1. RuCu2 intermetallic (space group I4/mmm): LDA mean atomic volume 11.8 Å³/atom
2. gallium(III) arsenide (GaAs), at 3 GPa: GFN1-xTB (tight binding) mean atomic volume 22.9 Å³/atom [experimental value: GaAs (F-43m) at ambient pressure: volume 22.59 Å³/atom (diffraction)]